Computed values

With LDA, we obtain for NiPtSi$_2$(110) in P4mm, No. 99 (t$_{film}$ = 6.9 Å) a work function of 5.22 eV.
Calculations on a Hg-on-In substitution in Ag$_3$InO$_2$ in R-3m, No. 166 (1/4 substitution) with GGA-PBE yield a density of states within about 0.4 eV of the Fermi level of 0.124 states/eV per atom.
With r²SCAN, we obtain for HfN$_4$Zr$_3$ in Pm-3m, No. 221 a lattice constant a of 4.569 Å.
Calculations on a nanosheet of orthorhombic GeSe (layer count 2) with LDA yield an electron affinity of 3.80 eV. In experiments on GeSe (Pnma), the electron affinity is 4.27 eV (ionisation energy less the band gap).
With r²SCAN, we obtain for Heusler AlRu$_2$Ti(110) in Fm-3m, No. 225 (t$_{film}$ = 8.5 Å) (remark: doubtful: it includes the strain energy of another functional's geometry) a surface energy of 2.49 J/m².
Calculations on NTa(10-10) in P6$_3$/mmc, No. 194 (t$_{film}$ = 5.1 Å) with PET-OMAD-S (machine-learned potential) yield a surface energy of 2.03 J/m².
With GGA-PBE, we obtain for neutral Mn on the Ca site in CaMn$_2$O$_4$ in C2/c, No. 15 (periodic cell with 28 atoms) a mean outward shift of the defect site's first shell of neighbours of -0.049 Å and a largest shift of a host atom of 0.394 Å.
Calculations on TiSnO4 in P21/c with GGA-PBEsol yield a mean distance from Sn to its 6 nearest neighbours of 2.090 Å and a mean distance from Ti to its 6 nearest neighbours of 1.985 Å.
Calculations on Ge(111) (H-terminated 16.4 Å slab) with PBE+rVV10L yield a theoretical band gap of 0.28 eV.
With GGA-PBEsol, we obtain for L21 Co$_2$FeGe a largest spin moment on one atom of 2.757 μB.
Calculations on the (010) surface of Co4HfZrSi4 in C2/m (5.5 Å film) with RPBE (remark: doubtful: it includes the strain energy of another functional's geometry) yield a surface energy of 2.50 J/m².
With GGA-PBEsol, we obtain for a Li-on-Zn substitution (site 4 of 5) in MgO$_6$Zn$_5$ in P3m1, No. 156 (1/15 substitution) a lattice constant a of 3.236 Å, a lattice constant c of 15.55 Å, a mean distance from the doped site to its 4 nearest neighbours of 1.986 Å and a change in volume per atom of -0.905 %.
With rVV10, we obtain for S$_3$Se$_2$Ta$_2$Te$_3$W$_2$ in P3m1, No. 156 a density of 8.270 g/cm³, a mean distance to the nearest neighbour of 2.602 Å, a lattice constant a of 3.454 Å, a lattice constant c of 26.56 Å, a mean distance from Se to its 3 nearest neighbours of 2.594 Å and a mean distance from Te to its 3 nearest neighbours of 2.796 Å.
Calculations on AgCd in Pm-3m with LDA yield a density of states within about 0.2 eV of the Fermi level of 0.251 states/eV per atom and a mean Fermi velocity of 15.61 10⁵ m/s.
Calculations on P substituting for S (next to 3 Ta) in TaWS2Se2 in P3m1 (1 in 8) with PBE+D3(BJ) yield a lattice constant a of 3.292 Å, a lattice constant c of 12.37 Å, a mean distance from the doped site to its 3 nearest neighbours of 2.436 Å and a change in volume per atom of 0.026 %.
With GGA-PBE, we obtain for CrSe(11-20) in P6$_3$/mmc, No. 194 (t$_{film}$ = 7.4 Å) (remark: not the ground state) a work function of 4.12 eV.
With rev-vdW-DF2, we obtain for a Bi-on-Sn substitution in SnTe$_4$Zr in P-3m1, No. 164 (1/4 substitution) a density of states within about 0.4 eV of the Fermi level of 0.462 states/eV per atom.
Calculations on a neutral Se-on-Te antisite (next to 2 Cd and 4 Mg) in Mg2Cd2SeTe3 in Pmmm (32-atom cell) with GGA-PBEsol yield a density of states within about 0.4 eV of the Fermi level of 0.161 states/eV per atom.
Calculations on a Ge-on-As substitution (site 2 of 7) in As$_7$Ga$_2$In$_6$P in Pm, No. 6 (1/14 substitution) with GGA-PBEsol (remark: doubtful) yield a net spin moment of the cell of 0.482 μB and a largest spin moment on one atom of 0.060 μB.
With GGA-PBEsol, we obtain for an Al-on-Sn substitution (4-fold site) in C$_5$GeSi$_4$Sn$_2$ in Pm, No. 6 (1/4 substitution) a substitution energy of -1.12 eV.
Calculations on O$_2$Si in P6$_2$22, No. 180 with GGA-PBE yield a formation energy of -2.80 eV per atom. In experiments on O2Si (tridymite), the formation enthalpy is -217.1 kcal/mol.
With GGA-PBEsol, we obtain for a neutral Y vacancy in N$_5$Sc$_4$Y in I4/mmm, No. 139 (50-atom supercell, elemental reference states) a formation energy of 8.73 eV.
With LDA, we obtain for Bi$_2$GaIn in P-4m2, No. 115 a density of states within about 0.4 eV of the Fermi level of 0.341 states/eV per atom.
Calculations on IrNbSi(001) in Pnma, No. 62 (t$_{film}$ = 14.5 Å) with GGA-PBEsol yield a work function of 4.36 eV.
Calculations on the (11-20) surface of In4GaPAs4 in R3m (6.3 Å film) with GGA-PBEsol yield a mean distance to the nearest neighbour of 2.543 Å, a distance between the film's outermost nuclei of 4.858 Å and a shortest distance between two atoms of 2.314 Å.
Calculations on Ge$_2$Sn in P-3m1, No. 164 with revTPSS (remark: doubtful) yield a density of states within about 0.4 eV of the Fermi level of 0.154 states/eV per atom.
Calculations on Si5GeN8 in I-4 with GGA-PBEsol yield a density of 3.905 g/cm³, a mean distance to the nearest neighbour of 1.749 Å, a lattice constant a of 6.499 Å, a lattice constant c of 6.547 Å, a mean distance from Si to its 4 nearest neighbours of 1.750 Å and a mean distance from Ge to its 4 nearest neighbours of 1.834 Å.
Calculations on O substituting for F in Sr2SbF in P4/mmm (25% O) with GGA-PBEsol yield a theoretical gap between filled and empty levels of 0.000 eV.
With r²SCAN, we obtain for hexagonal NTa$_2$(10-10) in P-31m, No. 162 (t$_{film}$ = 18.2 Å) a density of states within about 0.2 eV of the Fermi level of 0.463 states/eV per atom.
With PBE+D3(BJ), we obtain for Bi$_4$Sb$_4$SeTe$_{11}$ in Pm, No. 6 a formation energy of -0.18 eV per atom.
With GGA-PBE, we obtain for a free-standing 2D crystal of In₄Te₂SeS an electron affinity of 4.37 eV.
Calculations on In2AlP3 in Imm2 with r2SCAN+D3(BJ) (remark: doubtful: it includes the strain energy of another functional's geometry) yield a formation energy of -0.49 eV per atom.